compound  space group  case  theory  remark  result  observed
RuAgK<sub>2</sub>F<sub>6</sub>  #225  -  DFT-PBEsol  -  energy of formation -1.94 eV per atom  -
Ti<sub>2</sub>WHfO<sub>8</sub>  #115  +3% isotropic strain within the (110) plane  DFT-PBE  -  net moment 0.12 μB per atom  -
NbTiCSi  #160  -  DFT-r2SCAN  -  energy of formation -0.63 eV per atom  -
PtMnK<sub>4</sub>F<sub>12</sub>  #166  -  DFT-r2SCAN  doubtful: it includes the strain energy of another functional's geometry  energy of formation -2.68 eV per atom  -
NbTa<sub>2</sub>N<sub>3</sub>  #187  -  DFT (LDA)  -  density of states within about 0.2 eV of the Fermi level 0.063 states/eV per atom  -
MoW<sub>2</sub>S<sub>3</sub>Se<sub>3</sub>  -  atomically thin sheet, +2% in-plane biaxial strain  DFT-PBEsol  doubtful  ionization potential 5.37 eV  -
Al<sub>2</sub>BiTiO<sub>6</sub>  #123  -  DFT-PBEsol  -  energy of formation -2.25 eV per atom  -
ordered W<sub>0.5</sub>Mo<sub>0.5</sub>S<sub>0.75</sub>Se<sub>1.25</sub>  #156  -0.8% isotropic strain within the (0001) plane  HSE06@PBE  -  calculated band gap 1.03 eV  -
CdPbS<sub>2</sub>  #156  under 3 GPa  GLLB-SC  -  mean electron mass 0.44 electron masses  -
bcc elemental iron  #229  -  DFT-PBE  doubtful  density 8.177 g/cm³  density = 7.86 g/cm³ (α (bcc))
Bi<sub>2</sub>Se<sub>2</sub>Te  -  atomically thin sheet, -0.8% in-plane biaxial strain  RPBE+D3  -  electron affinity 4.60 eV  -
WVN<sub>2</sub>  #123  -  DFT-PBE  -  density 11.28 g/cm³; mean distance to the nearest neighbour 2.121 Å; lattice constant a 3.020 Å; lattice constant c 4.243 Å; mean distance from the V site to its 6 nearest neighbours 2.131 Å  -
CsTlI2  P4/mmm, no. 123  -  GW (G₀W₀@PBE)  -  calculated band gap 4.07 eV  -
ZnCd<sub>2</sub>CuO<sub>4</sub>  #156  -  SevenNet-l3i5 (machine-learned potential)  -  elastic constant C44 13.96 GPa  -
lutetium orthotantalate  #13  +3% isotropic strain within the (001) plane  DFT-PBE  doubtful  energy relative to the unstrained cell 16.68 meV/atom  -
Mo<sub>2</sub>WNb<sub>2</sub>  #166  -1% isotropic strain within the (0001) plane  DFT-PBEsol  -  density of states within about 0.2 eV of the Fermi level 0.526 states/eV per atom; mean in-plane stress, positive in tension -3.460 GPa  -
CdSnP2  P3m1  +1.5% uniaxial strain along [11-20]  WC  -  calculated band gap 0.00 eV  unstrained CdSnP2 (I-42d): band gap = 1.17 eV
beta-manganese monoboride  -  ε<sub>biax</sub> = +4.5% in the (001) plane, all other strains zero  DFT-PBEsol  -  density of states within about 0.2 eV of the Fermi level 0.445 states/eV per atom; spin polarisation near the Fermi level 21.44 %; largest spin moment on one atom 2.002 μB; mean in-plane stress, positive in tension 24.73 GPa  -
AsSbSe<sub>2</sub>Te  #160  -  PBE+D3(BJ)  doubtful: the gap is so narrow that the bands may be inverted  mean electron mass 0.19 electron masses  -
GeSiCS  -  atomically thin sheet  DFT-PBEsol  -  mean in-plane Young's modulus of the sheet 93.50 N/m  -
CoNiCuAl3  P4mm  -  DFT-PBEsol  -  density 6.068 g/cm³; mean distance to the nearest neighbour 2.474 Å; lattice constant a 2.867 Å; lattice constant c 8.729 Å; mean distance from the Co site to its 14 nearest neighbours 2.631 Å  -
B1 hafnium(III) nitride  -  [001] axis strained uniaxially by -2%  RPBE  -  volume 11.8 Å³ per atom  unstrained HfN (Fm-3m): volume = 11.53 Å³/atom (diffraction)
Sr2MgWO6  Fm-3m  +3.6% biaxial strain in the (001) plane  AM05  -  energy relative to the unstrained cell 23.83 meV/atom; mean in-plane stress, positive in tension 8.253 GPa  -
TaVO<sub>4</sub>  #36  -  DFT-PBE  not the ground state  mean electron mass 1.54 electron masses  -